DFT results

Calculations on Ba2WO5 [Pnma, No. 62] (+1.2% strain applied along the [100] axis) with r2SCAN yield a longest W bond length in the first coordination shell of 2.097 Å and an average lateral strain of -0.267 %. Calculations on MgPd5 [Cmmm, No. 65] (3 GPa) with HSE06 yield a density of states within about 0.2 eV of the Fermi energy of 0.585 states/eV per atom. Calculations on TiMo7 [P4/mmm] (-1% biaxial strain in the (001) plane) with PBEsol yield a volume per atom of 15.1 Å³ per atom. With PET-OMat-S (machine-learned potential), we obtain for CuInSe2 [P3m1, No. 156] a min. optical phonon freq. at Γ (imag. as negative) of 37.04 1/cm, a lattice thermal conductivity (κxx + κyy + κzz)/3 at 300 K of 3.209 W/mK, a lattice thermal conductivity perpendicular to the c axis at 300 K of 3.954 W/mK, a lattice thermal conductivity in the c direction at 300 K of 1.719 W/mK and a mean κ_lat of the monoisotopic crystal at T = 300 K of 3.227 W/mK. Experimentally, CuInSe2 (chalcopyrite, I-42d) has a thermal conductivity of 3.7 W/(m K) (300 K) and a thermal conductivity of 0.086 W/(cm K). With AM05, we obtain for AgInZrTe3 [P2_1/m, No. 11] (remark: doubtful: it includes the strain energy of another functional's geometry) a formation enthalpy of -0.49 eV atom⁻¹. Calculations on Pb3Sn2SeTe4 [I4mm, No. 107] (6 GPa) with r2SCAN yield an a of 4.371 Å, a cell parameter along the c axis of 30.88 Å, a volumetric mass density of 8.155 g/cm3, an average nearest-neighbor distance of 3.042 Å, a shortest Pb–X distance (X in the first shell) of 3.013 Å and a longest Pb bond length in the first coordination shell of 3.204 Å. Calculations on K2LiIrCl6 [I4/m, No. 87] with PET-MAD-S 1.6 (machine-learned potential) yield a volume per atom of 23.3 Å³ per atom. With PET-OMat-S+D3(BJ) (machine-learned potential), we obtain for 2H-WS2 [P6_3/mmc, No. 194] (+1.5% strain applied along the [11-20] axis) a lattice thermal conductivity (κxx + κyy + κzz)/3 at 300 K of 123.1 W/mK, a lattice thermal conductivity perpendicular to the c axis at 300 K of 183.3 W/mK, a lattice thermal conductivity in the c direction at 300 K of 2.608 W/mK and a mean κ_lat of the monoisotopic crystal at T = 300 K of 168.7 W/mK. Experiment gives unstrained WS2 (P63/mmc) a thermal conductivity of 53 W/(m K) (bilayer), a thermal conductivity of 124 W/(m K) (in the basal plane, 295 K) and a thermal conductivity of 2.9 W/(m K) (along c, 295 K, frequency-domain thermoreflectance). With r2SCAN, we obtain for Mg4RhPd2Au [R-3m] a volume per atom of 15.8 Å³ per atom. With PBEsol, we obtain for YbNi4Zn [F-43m, No. 216] (remark: doubtful) an a of 6.772 Å and a mean Zn-site bond distance (CN = 16) of 2.837 Å. With MACE-MPA-0 (machine-learned potential), we obtain for ZnSiO3 ilmenite (-1.5% strain applied along the [1-100] axis) an elastic strain energy of 1.851 meV per atom and a uniaxial stress σ (positive in tension) of -4.202 GPa. Calculations on CoPbF6 [R-3, No. 148] with PBEsol yield a volumetric mass density of 5.169 g/cm3, an average nearest-neighbor distance of 1.934 Å, an a of 5.425 Å, a cell parameter along the c axis of 14.38 Å and a mean Co-site bond distance (CN = 6) of 1.887 Å. With r2SCAN, we obtain for YIn2AlN4 [Pm, No. 6] a formation enthalpy of -0.82 eV atom⁻¹. With PBEsol, we obtain for IrAlO4 [I4_1md, No. 109] a bulk modulus B0 of 252 GPa. Calculations on AgAlGeO4 [I-4, No. 82] with PBEsol yield a formation enthalpy of -1.79 eV atom⁻¹. Calculations on Mg2ZnBN3 [P6_3/mmc, No. 194] with r2SCAN yield a volume per atom of 12.1 Å³ per atom.